First-principles data

Formula, Space group, Theory, Remark, Result, expt.
Th2Se4SCl, Pmm2, r2SCAN+rVV10, -, enthalpy of formation -1.71 eV/atom, -
CsPd₄Si₄, I4/m, r2SCAN+rVV10, -, cell volume per atom 18.5 Å^3/atom, -
Th2B3C2, Cmmm, PBEsol, -, enthalpy of formation -0.49 eV/atom, -
HgMo₆S₈ Chevrel phase, -, "r2SCAN, for the best-conducting or the mean polarisation", above a zero of ε1 at 0.70 eV that is too damped to count, lowest plasmon energy (best-conducting or mean polarization) 22.09 eV, -
ZnGeTeO6, P312, HSE06, -, cell volume per atom 10.8 Å^3/atom, -
HfTa₁₅O₃₅, Pm, "r2SCAN, for the best-conducting or the mean polarisation", above a zero of ε1 at 0.46 eV that is too damped to count, lowest plasmon energy (best-conducting or mean polarization) 7.45 eV, -
SrSnP, P4/nmm, "r2SCAN, from the Fermi surface", -, mean plasma energy ħω_p 4.14 eV, -
KLiPo, P4/nmm, r2SCAN+rVV10, -, theoretical electronic band gap 2.16 eV, -
LiLaSe₂, I4₁/amd, "r2SCAN, of the electrons alone, at long wavelengths", -, optical anisotropy Δn 0.046; n 2.457, -
Sm3SbO7, Cmcm, r²SCAN, -, cell volume per atom 13.8 Å^3/atom, -
Sb2TeI2O15, R3c, r2SCAN+rVV10, -, cell volume per atom 11.4 Å^3/atom, -
NaAlSiO₄, Cc, HSE06, -, cell volume per atom 13.2 Å^3/atom, "NaAlSiO4 (P32): volume = 13.44 Å³/atom (300 K, diffraction)"